Simulation summary

DFT (PBEsol) predicts that Ni5Cu7 (space group P3m1) (-2.4% biaxial strain in the (0001) plane) has a net spin moment of 0.14 μ_B/atom.

DFT-LDA predicts that L12 Rh3Ti (+3.6% isotropic strain within the (110) plane) has a Fermi-surface average of vF of 3.637 10⁵ m/s.

RPA@PBEsol gives AlCo2Si (space group No. 225) (spin-polarized, FM) (remark: doubtful: it includes the strain energy of another functional's geometry) a formation energy of -0.42 eV atom⁻¹.

DFT (PBEsol) gives WO3 (space group No. 113) a mean atomic volume of 14.0 Å³ per atom. In the lab, WO3 (P21/c) shows a volume of 13.22 Å³/atom (diffraction).

HSE06 hybrid DFT predicts that SnTe (space group Pnma) (+0.8% biaxial strain in the (100) plane) has a theoretical band-gap energy of 0.68 eV. In experiments on unstrained SnTe (Fm-3m), the band gap is 0.18 eV.

mBEEF predicts that TcUC2 (space group No. 62) (under +4.5% shear between [001] and [100]) has a density of states within about 0.4 eV of the Fermi energy of 1.205 states/eV per atom.

DFT-LDA gives C4Br4S3 (space group P-1) (+0.75% biaxial strain in the (010) plane) a theoretical band-gap energy of 1.28 eV.

GFN1-xTB (tight binding) gives Sn5Si3 (space group No. 115) a lowest Γ-point phonon frequency excluding acoustic modes (imaginary reported as negative) of 16.66 cm-1.